At the hybrid DFT (HSE06) level, SnIn2MgO6 (R3) shows a volume of 11.9 Å³ per atom. At the vdW-DF3-opt2 level, Pt2Na2Ge (C2/c) shows a volume of 20.6 Å³ per atom. At the DFT (LDA) level, Cu3In (Cmcm) shows a volume of 13.1 Å³ per atom. According to r2SCAN+rVV10, PbCaSrSe3 (I4mm) has a volume of 28.6 Å³ per atom. According to DFT (r2SCAN), CrLaS3 (Pnma) has a volume of 20.6 Å³ per atom. According to r2SCAN+rVV10, Mo3KTe3 (P63/m) has a volume of 26.4 Å³ per atom. At the DFT (r2SCAN) level, W2ZrN4 (Pmc21) shows a volume of 11.4 Å³ per atom. At the DFT (r2SCAN) level, tetragonal germanium monophosphide (I4mm) shows a volume of 18.0 Å³ per atom. As measured, GeP (C2/m) has a volume of 20.75 Å³/atom (90 K, diffraction). At the DFT (r2SCAN) level, Nb3TiO8 (P-4m2) shows a volume of 12.9 Å³ per atom. According to r2SCAN+U, nickel tantalate (NiTa2O6) (Pbcn) has a volume of 11.2 Å³ per atom. In experiments on NiTa2O6 (P42/mnm), the volume is 11.33 Å³/atom (diffraction). At the hybrid DFT (HSE06) level, ZnCu2GeTeS3 (Cm) shows a volume of 20.8 Å³ per atom. At the DFT (r2SCAN) level, La7Mg2N8 (P63/mmc) shows a volume of 17.3 Å³ per atom. According to DFT (r2SCAN), Sn2CuPt3Hf3NaSb2 (R3m) has a volume of 21.2 Å³ per atom. According to DFT (r2SCAN), W5Nb4La4O27 (P4/mmm) has a volume of 13.7 Å³ per atom. According to DFT (r2SCAN), Ta6MnFe17Ga8 (I4mm) has a volume of 13.1 Å³ per atom. According to DFT (r2SCAN), BiTlNaK (P4/nmm) has a volume of 32.5 Å³ per atom.